Computed values

With PET-OMat-S (machine-learned potential), we obtain for orthorhombic AlC₂N (Pmm2) a volume of 8.4 Å^3/atom. With SevenNet-l3i5 (machine-learned potential), we obtain for orthorhombic ordered InP₀.₈As₀.₂ (Imm2) a volume of 27.0 Å^3/atom. With rSCAN, we obtain for rhombohedral ordered Ga₀.₅Al₀.₅Sb (R3m) a volume of 29.2 Å^3/atom. With PET-OMat-S (machine-learned potential), we obtain for tetragonal CrCuInAl (P4mm) (remark: not the ground state) a volume of 15.4 Å^3/atom. Calculations on B1 LiCl (at 6 GPa) with r²SCAN yield a volume of 14.6 Å^3/atom. In the lab, LiCl (Fm-3m) at ambient pressure shows a volume of 17.00 Å³/atom (diffraction). With SevenNet-l3i5+D3(BJ) (machine-learned potential), we obtain for trigonal ordered Mg₀.₅Zn₀.₅O (P3m1) a volume of 12.0 Å^3/atom. With GGA-PBE, we obtain for trigonal In₅AlAs₂Sb₄ (P3m1) a volume of 33.0 Å^3/atom. With PET-OMAD-S (machine-learned potential), we obtain for tetragonal ordered Ba₀.₅Sr₀.₅TiO₃ (P4mm) (-2% isotropic strain within the (110) plane) a volume of 11.9 Å^3/atom. With MACE-MPA-0 (machine-learned potential), we obtain for tetragonal SnPbGe₂ (P4̄m2) (-0.5% isotropic strain within the (110) plane) a volume of 30.2 Å^3/atom. With MACE-MPA-0 (machine-learned potential), we obtain for hexagonal Li₂PbSi (P6₃/mmc) a volume of 22.9 Å^3/atom. Calculations on tetragonal KFe₂As₂ (I4/mmm) ([100] axis strained uniaxially by -1%) with GGA-PBEsol yield a volume of 18.8 Å^3/atom. With SevenNet-0 (machine-learned potential), we obtain for tetragonal ZrO₂ a volume of 11.8 Å^3/atom. When it is measured, the volume is 11.16 Å³/atom (diffraction).